Measurements on unstrained PbZrO3 (Pbam) find a volume of 14.27 Å³/atom (100 K, diffraction). According to PET-MAD-S 1.6 (machine-learned potential), lead zirconate (PbZrO3) in P4mm ((001)-plane biaxial strain: -2.25%) has a mean atomic volume of 14.4 A^3/atom.
Experiment gives Fe3Al (Fm-3m) a saturation moment per atom of 1.3 μB. At the DFT (LDA) level, L12 triiron aluminide (FM state) shows a net magnetization of 1.74 μ_B/atom.
According to MACE-MPA-0+D3(BJ) (machine-learned potential), cinnabar-type mercuric oxide has a lowest zone-center optical phonon frequency (negative if imaginary) of 43.15 1/cm.
At the AM05 level, Sr2ZrSnO6 in P4/mmm shows a mean atomic volume of 13.9 A^3/atom.
Measurements on MgAu (Pm-3m) at ambient pressure find a volume of 17.31 Å³/atom (diffraction). According to LAK, B2 MgAu in Pm-3m (external pressure of 12 GPa) has a mean atomic volume of 16.2 A^3/atom.
Experiment gives AlP (phase not stated) a band gap of 2.45 eV (approximate). At the hybrid DFT (HSE06) level, wurtzite aluminum phosphide in P6_3mc shows a theoretical E_gap of 2.86 eV.
Measurements on Cr2O3 (R-3c) find an ordered moment of 2.76 μB (corundum, for Cr). At the DFT (PBEsol) level, alpha-chromia shows a largest single-site spin moment (m_max) of 2.432 μ_B.
According to PET-OMat-S (machine-learned potential), rock-salt LaSb in Fm-3m (remark: without LO-TO splitting) has an ω_max(Γ) of 108 1/cm.